First-principles data

At the GFN1-xTB (tight binding) level, hexagonal ordered W0.5Mo0.5S2 (P-6m2) (remark: doubtful: it relaxed to a cell whose proportions differ from the given one's by over 8%) shows an average volume per atom of 17.3 Å^3/atom.

At the PET-MAD-S 1.6 (machine-learned potential) level, cubic ordered AgBr0.75Cl0.25 (Pm-3m) shows an average volume per atom of 23.6 Å^3/atom.

According to AM05, orthorhombic Cr2P4TaW (Amm2) has an average volume per atom of 13.3 Å^3/atom.

At the GGA-PBE level, SnSi7C8 (P3m1) (+0.8% biaxial strain in the (0001) plane) shows an average volume per atom of 11.3 Å^3/atom.

At the GGA-PBEsol level, rhombohedral Li8O6Pt (R-3) (under 5 GPa pressure) shows an average volume per atom of 8.0 Å^3/atom.

According to WC, hexagonal ordered Ge0.5Si0.5O2 (P63) (under 3 GPa pressure) has an average volume per atom of 15.7 Å^3/atom.

According to GGA-PBE, orthorhombic ordered Sn0.5Ge0.5O2 (Cmmm) (+1.5% uniaxial strain parallel to [001]) has an average volume per atom of 11.5 Å^3/atom.

At the rigid-ion Morse (force field) level, tetragonal O2Zr ((100) biaxial strain, ε = -1.5%) shows an average volume per atom of 10.8 Å^3/atom. When unstrained O2Zr (P42/nmc) is measured, the volume is 11.16 Å³/atom (diffraction).

At the MACE-MPA-0 (machine-learned potential) level, rhombohedral Hf2N5Nb2Zr (R-3m) ((0001) biaxial strain, ε = +2%) shows an average volume per atom of 11.7 Å^3/atom.

At the MACE-MPA-0 (machine-learned potential) level, hexagonal AlCr2N3Ti2 (P63mc) shows an average volume per atom of 10.4 Å^3/atom.

According to GGA-PBEsol, Co2PBr (P-6m2) has an average volume per atom of 13.9 Å^3/atom.

According to vdW-DF-cx, 2H-WSe2 (P63/mmc) (+1.6% uniaxial strain along [1-100]) has an average volume per atom of 20.4 Å^3/atom. Experimentally, unstrained WSe2 (P63/mmc) has a volume of 20.15 Å³/atom (diffraction).

At the PBE+U level, monoclinic CoCrF7Sr (C2) shows an average volume per atom of 13.2 Å^3/atom.

According to GGA-PBEsol, monoclinic Ge6Se5Te (Cm) (+1.2% uniaxial strain parallel to [001]) has an average volume per atom of 22.6 Å^3/atom.

According to PET-MAD-S 1.6+D3(BJ) (machine-learned potential), cubic Br3CsPb has an average volume per atom of 41.1 Å^3/atom. Experimentally, Br3CsPb (Pm-3m) has a volume of 40.45 Å³/atom (diffraction).

According to LDA, rhombohedral Cl12Cs4HfSn (R-3m) ((10-10) biaxial strain, ε = -3%) has an average volume per atom of 26.5 Å^3/atom.

According to optB86b-vdW, cubic CMn3Sn (Pm-3m) has an average volume per atom of 11.6 Å^3/atom.

According to LDA, rhombohedral ordered Cd0.5Hg0.5Te (R3m) (-0.5% uniaxial strain parallel to [1-100]) has an average volume per atom of 33.7 Å^3/atom.

At the PET-OMat-S (machine-learned potential) level, monoclinic CHfN2Zr2 (C2) (+3.6% uniaxial strain parallel to [010]) shows an average volume per atom of 12.5 Å^3/atom.

According to GGA-PBEsol, AlLuTa2O8 (P2) has an average volume per atom of 11.3 Å^3/atom.

According to PET-OMAD-S (machine-learned potential), TiSi2O6 (C222) (-2% biaxial strain in the (001) plane) has an average volume per atom of 15.5 Å^3/atom.

At the CHGNet 0.3.0 (machine-learned potential) level, Li2TaNbO6 (Pmm2) shows an average volume per atom of 12.9 Å^3/atom.

At the PET-OMAD-S (machine-learned potential) level, tetragonal Al2InN4Y (P-42m) ((110) biaxial strain, ε = +1.5%) shows an average volume per atom of 13.6 Å^3/atom.

At the LDA level, tetragonal BaO (P4/nmm) shows an average volume per atom of 19.1 Å^3/atom.

At the GGA-PBEsol level, rhombohedral ordered W0.75Mo0.25 (R-3m) shows an average volume per atom of 15.6 Å^3/atom.

At the GGA-PBE level, orthorhombic BCCr2Ru (Pnnm) shows an average volume per atom of 9.6 Å^3/atom.

At the r²SCAN level, cubic Ag3NO4 (P-43n) shows an average volume per atom of 12.5 Å^3/atom.

At the GGA-PBE level, tetragonal NbO6SnSr2 (P4/mmm) shows an average volume per atom of 14.2 Å^3/atom.

At the GGA-PBEsol level, rhombohedral BrNSr2 (R-3m) shows an average volume per atom of 23.9 Å^3/atom. Experimentally, it has a volume of 24.37 Å³/atom (diffraction).

At the MACE-MPA-0 (machine-learned potential) level, trigonal O9Pb4Ta2 (P-3m1) shows an average volume per atom of 16.4 Å^3/atom.

According to r²SCAN+rVV10, cubic B6Pr (Pm-3m) has an average volume per atom of 10.0 Å^3/atom. In the lab, it shows a volume of 10.00 Å³/atom (diffraction).

At the PET-OMat-S+D3(BJ) (machine-learned potential) level, trigonal AgCl6Cu5 (P3m1) shows an average volume per atom of 19.7 Å^3/atom.